Simulation summary

K3PO3S (space group P2_1/m, No. 11) by r2SCAN shifted to the HSE06 gap → n∞ 1.67, high-frequency dielectric constant 2.78, index of refraction n for 589 nm light 1.69, long-wavelength birefringence 0.080, birefringence at a wavelength of 589 nm 0.089, Abbe value 41
La2CoGa6 (space group Fm-3m, No. 225) by r2SCAN (remark: metallic, and in good metals electrons carry most of the heat) → bulk-to-shear modulus ratio 1.81, speed of longitudinal sound waves 4.33 km/s, transverse sound velocity 2.44 km/s, average sound velocity 2.72 km/s, TD 301 K, amorphous limit of the lattice thermal conductivity 0.71 W/(m·K)
Y3Pd12Sn (space group P4/mmm, No. 123) by r2SCAN → volume 17 A^3/atom
SiO2 (space group P-1, No. 2) by r2SCAN → computed smallest direct gap 6.60 eV; vs lab value: SiO2 (P42/mnm): optical gap 8.75 eV (single crystal, 290 K, optical absorption threshold)
Lu5Y11O24 (space group P1, No. 1) by r2SCAN → volume 15 A^3/atom
Sc2RhB6 (space group Pbam, No. 55) by r2SCAN → shear modulus 182 GPa, Young's modulus 428 GPa, Poisson coefficient 0.18, D_calc 4.98 g/cm3, bulk modulus −V(∂P/∂V) 220 GPa, universal anisotropy factor AU 0.13
AcSeS (space group P2_1/c, No. 14) by r2SCAN+rVV10 → conduction-band effective mass 0.38 m_e
FePtP (space group P4/nmm, No. 129) by r2SCAN → plasma frequency ωp 2.22 eV, root mean square (RMS) electron velocity on the Fermi surface 2.44 ×10⁵ m/s, product of resistivity and mean free path 27.4 ×10⁻¹⁶ Ω m², lowest free-carrier plasma energy 1.20 eV, ωp,max 2.58 eV, resistivity–mean free path product along the best axis 20.6 ×10⁻¹⁶ Ω m²
Cs2PS5 (space group P-1, No. 2) by r2SCAN+rVV10 → E(VB) − E(VB−1) 0.07 eV
Li2USn3Se6 (space group C2/m, No. 12) by r2SCAN+rVV10 → heat of formation -0.9 eV per atom
Ti8C2N3 (space group C2/m, No. 12) by r2SCAN → avg. Im ε_inter for λ from 800 to 2500 nm 33
ordered Sr0.8Ca0.2O (space group I4/m, No. 87) by r2SCAN → band-gap shift per unit pressure -3.9 meV/GPa, computed change in band gap per unit volumetric strain 0.38 eV, computed direct-gap volume deformation potential aV 1.18 eV, bulk modulus −V(∂P/∂V) 97.0 GPa
AgCoScF6 (space group P-31c) by r2SCAN+U → basal-plane hole effective mass 17 m_e, hole effective mass along c 5.3 m_e
Mg8Pd (space group I4/mmm, No. 139) by r2SCAN → Pd 4d electron count per atom (filled states) 9.7, DOS-weighted average of E − EF over occupied Pd 4d states -3.27 eV
SrC6 (space group P6_3/mmc, No. 194) by r2SCAN → C 2p electron count per atom (filled states) 3.0, DOS-weighted average of E − EF over occupied C 2p states -7.85 eV
La2ScPt3Ge4 (space group P-4m2, No. 115) by r2SCAN → shortest Pt–Ge distance 2.51 Å, shortest Sc–Ge distance 2.70 Å, shortest La–Ge distance 3.29 Å
C5H9N2O8Yb (space group C222_1, No. 20) by r2SCAN+rVV10 shifted to the HSE06 gap → refractive index at 589 nm for light polarized along a 1.55, refractive index at 589 nm for light polarized along b 1.57, c-axis refractive index at 589 nm 1.52
Sr2Au3ZnGa4 (space group P-4m2) by r2SCAN → bulk modulus K 75 GPa
CuSi3P4 (space group Fmm2, No. 42) by r2SCAN → heat of formation -0.2 eV per atom
Li2Sn(BO3)2 (space group P-3, No. 147) by r2SCAN+rVV10 → heat of formation -2.4 eV per atom
Cd2Ti3O8 (space group C2/m) by r2SCAN → mean Cd Bader volume 15.2 Å³, mean Ti Bader volume 6.9 Å³, mean O Bader volume 13.2 Å³
TbFe2Si2 (space group I4/mmm) by r2SCAN → imaginary part of the interband dielectric function at 0.5 eV 41, imaginary part of the interband dielectric function at 0.75 eV 32, imaginary part of the interband dielectric function at 1 eV 26, imaginary part of the interband dielectric function at 1.25 eV 23, imaginary part of the interband dielectric function at 1.5 eV 20, imaginary part of the interband dielectric function at 2 eV 15
Au6Zn12Sn (space group R-3m, No. 166) by r2SCAN → Fermi-level density of states 0.26 per eV per atom
BaCaNi (space group C2/m, No. 12) by r2SCAN+rVV10 → absolute value of eQV_zz/h at the calcium nucleus 2.07 MHz, highest zero-field quadrupole resonance frequency of the Ca nuclei 0.396 MHz, EFG tensor eigenvalue Vzz for Ni 2.72 ×10²¹ V/m², Ni-site field-gradient asymmetry parameter 0.03, absolute value of eQV_zz/h at the nickel nucleus 10.7 MHz, highest zero-field quadrupole resonance frequency of the Ni nuclei 5.33 MHz